{"compound": "F5 Rb1 Zr1", "space_group": "No. 2", "method": "PBE0", "calculated minimum direct band gap [eV]": 8.89, "ρ [g/cm^3]": 4.37, "decomposition energy (negative if stable) [meV atom⁻¹]": 0}
{"compound": "Bi1 Hf2 Ir1 Pt2 Sb1 Sc1 Sn1", "space_group": "No. 44", "method": "HSE", "calculated minimum direct band gap [eV]": 0.97}
{"compound": "Cl8 Hf1 Zr1", "space_group": "No. 5", "method": "HSE", "calculated minimum direct band gap [eV]": 4.47, "calculated band gap with SOC [eV]": 4.35}
{"compound": "CoAl(BO3)2", "space_group": "R-3", "method": "HSEsol", "calculated minimum direct band gap [eV]": 4.40, "ρ [g/cm^3]": 4.41, "decomposition energy (negative if stable) [meV atom⁻¹]": 34}
{"compound": "Bi1 Cl1 Pb1 S3", "space_group": "No. 12", "method": "HSE", "calculated minimum direct band gap [eV]": 1.56}
{"compound": "O8 Sr1 Ta2 Th1", "space_group": "No. 5", "method": "HSE", "calculated minimum direct band gap [eV]": 5.94}
{"compound": "GeSiSe3", "space_group": "C2/m", "method": "HSE", "calculated minimum direct band gap [eV]": 1.57, "calculated band gap with SOC [eV]": 1.54}
{"compound": "Au2 In1 Te4 Tl1", "space_group": "No. 23", "method": "HSE", "calculated minimum direct band gap [eV]": 0.99}
{"compound": "Ag1 Ga1 Hg2 S4", "space_group": "No. 31", "method": "r²SCAN", "calculated minimum direct band gap [eV]": 0.63}
{"compound": "Co2 Fe19 S8 Sb21 Sr8 Ta19 Zr2", "space_group": "No. 44", "method": "r²SCAN", "calculated minimum direct band gap [eV]": 0.32}
{"compound": "Al1 Ga3 O6", "space_group": "No. 148", "method": "HSE", "calculated minimum direct band gap [eV]": 5.42, "calculated band gap with SOC [eV]": 5.21, "expt.": "Al0.5Ga1.5O3 (alloy, monoclinic beta, C2/m): band gap 5.15 eV (film, XPS energy loss onset)"}
{"compound": "Ag1 Mn4 O8", "space_group": "No. 10", "method": "HSE", "calculated minimum direct band gap [eV]": 2.05}
{"compound": "BaMg6Si2As2", "space_group": "I4/mmm", "method": "HSE", "calculated minimum direct band gap [eV]": 0.95}
{"compound": "Be1 S3 Si1", "space_group": "No. 122", "method": "r²SCAN", "calculated minimum direct band gap [eV]": 3.18}
{"compound": "SrBe4TcO7", "space_group": "P63mc", "method": "r²SCANh", "calculated minimum direct band gap [eV]": 3.45, "ρ [g/cm^3]": 4.80, "decomposition energy (negative if stable) [meV atom⁻¹]": -11}
{"compound": "As1 Ba1 Bi1 F4 Pb1", "space_group": "No. 156", "method": "HSE", "calculated minimum direct band gap [eV]": 1.27}
{"compound": "In1 O3 Pa1", "space_group": "No. 160", "system": "non-spin-polarized", "method": "HSE", "calculated minimum direct band gap [eV]": 3.21, "ρ [g/cm^3]": 7.89}
{"compound": "O2 Sb1 Tl1", "space_group": "No. 15", "method": "HSE", "calculated minimum direct band gap [eV]": 2.91}
{"compound": "Cd2 Mg1 Te3", "space_group": "No. 9", "method": "HSE", "calculated minimum direct band gap [eV]": 2.15}
{"compound": "pyrochlore Y2Mn2O7", "method": "r²SCAN+U", "calculated minimum direct band gap [eV]": 1.79}
{"compound": "O6 Pb2 Th1 Zr1", "space_group": "No. 51", "method": "HSE", "calculated minimum direct band gap [eV]": 3.57, "ρ [g/cm^3]": 8.46, "decomposition energy (negative if stable) [meV atom⁻¹]": 100}
{"compound": "I5 Nb3 Te3 Ti1", "space_group": "No. 8", "method": "HSE", "calculated minimum direct band gap [eV]": 1.12}
{"compound": "olivine-type Ca2SiSe4", "method": "HSEsol", "calculated minimum direct band gap [eV]": 3.41, "calculated band gap with SOC [eV]": 3.38, "ρ [g/cm^3]": 3.63, "decomposition energy (negative if stable) [meV atom⁻¹]": 6}
{"compound": "LuVIr2Sb2", "space_group": "I-42d", "method": "HSE", "calculated minimum direct band gap [eV]": 1.73, "ρ [g/cm^3]": 11.81, "decomposition energy (negative if stable) [meV atom⁻¹]": -20}